Calculated properties

BeZn2SSe2 [P3m1], (11-20) surface, 9.5 Å film by DFT-HSE06 → EA 3.1 eV
TiSiC2 (10-10) [P63mc, #186], film thickness 14.0 Å by DFT (LDA) → EA 4.6 eV
VTaO5 [P21/m, #11], two-dimensional structure, 1 layer thick by DFT-r2SCAN → EA 6.8 eV
γ-InSe [R3m, #160], two-dimensional structure, 1 layer thick by DFT (LDA) → EA 4.5 eV [expt.: InSe (layered, R3m): electron affinity 4.45 eV (few layers)]